{"compound": "SnZnSSe", "space_group": "P3m1", "system": "(0001) biaxial strain, ε = +3%", "method": "GW (G₀W₀@PBEsol)", "calculated band gap [eV]": 1.02}
{"compound": "NiTi", "space_group": "P31m", "system": "under an applied pressure of 8 GPa", "method": "PET-OMat-S (machine-learned potential)", "volume [Å³/atom]": 12.9, "experiment": "NiTi (P21/m) at ambient pressure: volume = 13.68 Å³/atom (diffraction)"}
{"compound": "C₁₀H₁₂N₂", "space_group": "P-1", "method": "rVV10", "energy of formation [eV/atom]": -0.14}
{"compound": "BaMg₂Si₂O₇", "space_group": "C2/c", "system": "(001) biaxial strain, ε = +3%", "method": "DSH", "calculated band gap [eV]": 8.46}
{"compound": "BaZnSi", "space_group": "P6₃/mmc", "method": "GGA-PBEsol", "density of states within about 0.2 eV of the Fermi level [states/eV per atom]": 0.346}
{"compound": "RuGe₂", "space_group": "P4/mmm", "system": "in the RuSi₂ lattice", "method": "SCAN", "density of states within about 0.2 eV of the Fermi level [states/eV per atom]": 0.262}
{"compound": "Cr₂N", "space_group": "I4₁/amd", "method": "GGA-PBEsol", "energy of formation [eV/atom]": -0.45, "experiment": "Cr2N (P-31m): formation enthalpy = -125.52 kJ/mol (298 K)"}
{"compound": "TiRuIr₂", "space_group": "P4/mmm", "method": "MACE-MPA-0 (machine-learned potential)", "volume [Å³/atom]": 14.5}